La6Pt2N [P21/c] | DFT (r2SCAN) | volume 28.5 Å^3/atom
BaAgZn [P6₃/mmc], (0001) surface | DFT (r2SCAN) | E_surf 0.62 J m-2
CaPdPb [Pnma] | DFT (r2SCAN) | volume 23.8 Å^3/atom; vs experimental value: CaPdPb (P-62m): volume 23.00 Å³/atom (diffraction)
RuTe2 [Pa-3] | r2SCAN+rVV10 | magnetic moment per atom 0.00 Bohr magnetons per atom
Ag₁₆BiAl₁₅Se₈S₂₄ [P1] | r2SCANh | calculated energy gap 2.63 eV
wurtz-stannite Li₂CdGeO₄, (010) surface | DFT (r2SCAN) | E_surf 0.53 J m-2
Mg₇Tl₅ [C2/m], (311) surface | r2SCAN+rVV10 | E_surf 0.61 J m-2
SrAg₂Sn₂ [I4/mmm] | DFT (r2SCAN) | calculated energy gap 0.00 eV
B27 titanium monosilicide, (210) surface | DFT (r2SCAN) | r2SCAN-calculated energy of nondissociative adsorption of CH₄ -0.16 eV
BaTaSe₃ [P6₃/mmc] | r2SCAN+rVV10 | degree of elongation of the equilibrium particle shape 1.82 | flatness of the Wulff construction 1 | surface energy weighted by Wulff facet area fractions 0.459 J m-2 | E_form (5 nm NP) -1.433 eV atom⁻¹ | degree of sphericity of the equilibrium crystal habit 0.89
Sn₂Sb₂Te₄Se [P-3m1] | HSE06+D3 | volume 29.5 Å^3/atom
Zr₂Ga [I4/mcm] | DFT (r2SCAN) | magnetic moment per atom 0.00 Bohr magnetons per atom
LiCuP [P4/nmm] | DFT (r2SCAN) | magnetic moment per atom 0.00 Bohr magnetons per atom
CaNiGe2 [Cmcm], (131) surface, no spin | DFT (PBEsol) | E_surf 1.02 J m-2
ScZr₃N₄ [Pm-3m] | DFT (PBEsol) | incompressibility 258 GPa
SrY₂O₄ (strontium yttrium oxide) [Pnma], start: r²SCAN | G0W0 from r2SCAN | smallest direct quasiparticle gap from G0W0 on top of r2SCAN 6.07 eV | E_g,dir − E_g (G0W0 on r2SCAN) 0.00 eV; vs experimental value: band gap 6.1 eV (vacuum-ultraviolet reflectance)
Cs₂LiVO₄ [Cmc2₁] | r2SCAN+rVV10 | magnetic moment per atom 0.00 Bohr magnetons per atom
Rh₁₈Zn₁₀SnB₈ [P4/mbm] | DFT (r2SCAN) | density 9.88 g/cc | formation energy ΔE_cp relative to the most competing phases 22 meV atom⁻¹ | E_coh 4.94 eV atom⁻¹ | electronic DOS g(E_F) 0.26 per eV per atom
Y₄Te₂Se [R-3m] | DFT (r2SCAN) | degree of elongation of the equilibrium particle shape 1.2 | flatness of the Wulff construction 1 | dominant facet family's share of the equilibrium crystal shape (ECS) area 100 % | surface energy weighted by Wulff facet area fractions 0.461 J m-2 | E_form (5 nm NP) -1.302 eV atom⁻¹ | degree of sphericity of the equilibrium crystal habit 0.80
Tl₂GeS₃ [P-1] | DD-r2SCANH with spin-orbit coupling | calculated energy gap 2.69 eV; vs experimental value: band gap 2.3 eV
half-Heusler YAuSn [F-43m] | DFT (r2SCAN) | magnetic moment per atom 0.00 Bohr magnetons per atom
Cr₁₂P₇ [P-6] | r2SCAN+rVV10 | volume 12.5 Å^3/atom
Na₂W₂O₇ (sodium ditungstate) [Cmc2₁] | DD-r2SCANH with spin-orbit coupling | smallest vertical gap relative to the band gap E_g, both from DD-r2SCANH 0.27 eV
SbBO₃ [C2/c], (111) surface | band alignment in G0W0 (on r2SCAN's bands) | ionization energy (G0W0) 7.38 eV | E_vac − E_CBM (G0W0, most stable face) 1.63 eV
SrLaNiO₄ [I4mm] | DFT (r2SCAN) | density 6.42 g/cc | formation energy ΔE_cp relative to the most competing phases 10 meV atom⁻¹ | E_coh 5.76 eV atom⁻¹ | electronic DOS g(E_F) 0.07 per eV per atom
Sm₁₆OsZn₇Sb₃₂ [I-42m] | r2SCAN+rVV10 (remark: 4f levels left out) | calculated energy gap 0.00 eV
LaV3O9 [P21/m], (111) surface | RPBE (remark: relaxed again to a volume 9% larger than its try's) | DFT (RPBE) adsorption energy for H* -0.28 eV
Zr3Al3C5 [P63/mmc], neutral C vacancy, C-rich | DFT (r2SCAN) | formation energy E_f 2.08 eV
pyrochlore Sc2Si2O7 [Fd-3m] | hybrid DFT (HSE06) | calculated min. direct gap 5.75 eV
Mg₂Al₂Po₅ [P-3m1] | DFT (r2SCAN) | magnetic moment per atom 0.00 Bohr magnetons per atom
K₂GeSe₃ [P-1] | DFT (r2SCAN) | magnetic moment per atom 0.00 Bohr magnetons per atom
CaFePH [P4/nmm] | DFT (r2SCAN) | density 3.61 g/cc | formation energy ΔE_cp relative to the most competing phases -26 meV atom⁻¹ | E_coh 3.91 eV atom⁻¹